Simulation summary

r2SCAN run on HfTiO4 (Cmmm) finished: Debye temperature (elastic) = 598.2 K
PBEsol run on PuB2C (R-3m), +4.5% biaxial strain in the (10-10) plane finished: cell parameter along the c axis = 11.09 Å, calculated density = 9.880 g cm⁻³, mean nearest-neighbor separation = 1.751 Å, shortest B nearest-neighbour distance = 1.486 Å, longest B bond length in the first coordination shell = 1.524 Å, out-of-plane strain normal to (10-10) = -1.789 % [measured: unstrained PuB2C (ThB2C-type rhombohedral, R-3m): a = 6.509, c = 10.818 Å (single crystal, 295 K, hexagonal setting, single-crystal X-ray diffraction)]
LDA run on Sb4TeSe3Cl4 (P3m1), ε_biax = -2.4% in the (0001) plane finished: effective mass of electrons = 0.19 m_0
LDA run on Ba2CdO3 (I4/mmm), on the lattice of Sr2CdO3 (remark: doubtful) finished: hole eff. mass (directional harmonic avg.) = 0.834 m_0
r2SCAN run on Fe2Se3 (R-3) (remark: doubtful: it includes the strain energy of another functional's geometry) finished: ΔE_f = -0.14 eV/atom
SevenNet-l3i5 (machine-learned potential) run on Au2InSb (P4/mmm) finished: ΔE_f = -0.12 eV/atom
MEAM (force field) run on MnFe6Co (Pmm2) finished: B_0 = 179 GPa
PBEsol run on sodium hexafluorotantalate (NaTaF6) (R-3m) finished: volume = 16.5 Å^3/atom
HSE06 run on HfAu4Zn (C2/m) finished: electronic DOS in a window of about ±0.2 eV centered on the Fermi energy = 0.254 states/eV per atom
optB88-vdW run on HgZn6S7 (R3m) finished: theoretical direct band gap = 1.034 eV
HSE06 run on Ni5AgSe (P4/mmm) finished: ΔE_f = 0.15 eV/atom
rev-vdW-DF2 run on Mo2TiSe3Te3 (P3m1) finished: volume = 22.9 Å^3/atom
SevenNet-l3i5 (machine-learned potential) run on TiScBr6 (R-3) (remark: without LO-TO splitting) finished: ω_max(Γ) = 232 cm^-1
PBEsol+SOC run on Ba2MnO3 (P-3m1) finished: largest local magnetic moment (spin contribution) = 4.445 μ_B, largest orbital moment magnitude on any atom = 0.001 μ_B
r2SCAN+SOC run on Ag5Al (Cmmm), fixed Pt5Al cell finished: electronic DOS in a window of about ±0.2 eV centered on the Fermi energy = 0.268 states/eV per atom
PBEsol run on Ba2MnGa2O6 (R-3m) finished: volume = 14.3 Å^3/atom